DFT results

zinc blende beryllium monoxide was studied in PET-OMAD-S (machine-learned potential), where its Tr(κL)/3 at 300 K equals 389.5 W/mK and its directionally averaged lattice thermal conductivity at 300 K without isotope scattering equals 398.7 W/mK. When BeO (P63mc) is measured, the thermal conductivity is 240 W/(m K) (298 K).
zinc blende boron monophosphide was studied in WC, where its computed VBM–CBM gap equals 1.18 eV. As measured, it has a band gap of 2.0 eV (adamantine, 300 K).
wurtzite zinc monoxide was studied in DFT (r2SCAN), where its volume equals 11.9 Å³ per atom. When it is measured, the volume is 11.80 Å³/atom (diffraction).
Within GW (G0W0@PBE), zinc-blende ZnS (F-43m) (-3% biaxial strain in the (001) plane) is found to have a computed VBM–CBM gap of 3.40 eV. In the lab, unstrained ZnS (zincblende, F-43m) shows a band gap of 3.8 eV (direct).
Within DFT (r2SCAN), intermetallic TaVW2 (P4/mmm, #123) is found to have a minimum optical phonon frequency ω_min at the Γ point (imaginary modes negative) of 139.2 1/cm.
Within PET-MAD-S 1.6 (machine-learned potential), the sodium thallium oxide NaTlO2 (R-3m, #166) (-1% biaxial strain in the (0001) plane) is found to have a Tr(κL)/3 at 300 K of 6.174 W/mK, a κL perpendicular to c at 300 K of 7.141 W/mK, a κL,c(300 K) of 4.240 W/mK and a directionally averaged lattice thermal conductivity at 300 K without isotope scattering of 6.182 W/mK.
intermetallic NbW7 (Im-3m, #229) was studied in rVV10, where its volume equals 16.6 Å³ per atom.
Within DFT (r2SCAN), rock-salt LuS (Fm-3m) (+1.5% biaxial strain in the (001) plane) is found to have a phonon-limited basal-plane resistivity at 300 K of 41.57 μΩ·cm, a ρc (phonon-limited, 300 K) of 33.18 μΩ·cm, a λe-ph of 1.192 and an electronic mean free path at T = 300 K of 2.592 nm.
Within DFT (PBE), antifluorite dipotassium telluride is found to have a computed minimum vertical band gap of 2.173 eV.
zinc blende indium monophosphide (+1.2% uniaxial strain along [110]) was studied in DFT (PBEsol), where its average electron effective mass equals 0.04 mₑ. Measurements on unstrained InP (F-43m) find an electron mass of 0.077 m_e (conductivity).
intermetallic HfAu2Al (Fm-3m, #225) was studied in PET-OMAD-S (machine-learned potential), where its isotropic shear modulus μ (Hill approximation) equals 20.59 GPa, its VRH Young's modulus equals 58.97 GPa, its C11 equals 158.7 GPa, its C12 equals 138.7 GPa, its C44 equals 33.23 GPa and its Hill-averaged Poisson ratio equals 0.432.
Within DFT (PBEsol), intermetallic W3Nb (Pm-3m, #221) is found to have an average DOS within approximately ±0.2 eV of the Fermi level of 1.422 states/eV per atom and a mean Fermi velocity ⟨vF⟩ of 3.515 10⁵ m/s.
MgZnSSe (P3m1, #156) was studied in DFT (LDA), where its bulk modulus B0 equals 65 GPa.
cubic perovskite cesium cadmium trichloride (at 1.5 GPa) was studied in PBE0, where its computed VBM–CBM gap equals 3.58 eV. Measurements on CsCdCl3 (P63/mmc) at ambient pressure find an optical gap of 4.75 eV (optical absorption).
Within DFT (PBEsol), the magnesium cadmium selenide MgCdSe2 (R-3m, #166) (on the lattice of MgZnSe2) (remark: doubtful) is found to have a hole conductivity effective mass (directional harmonic mean) of 0.560 mₑ.
Within PET-OMAD-S (machine-learned potential), the hafnium titanium carbide Hf2TiC3 (P-3m1, #164) is found to have a volume of 11.5 Å³ per atom.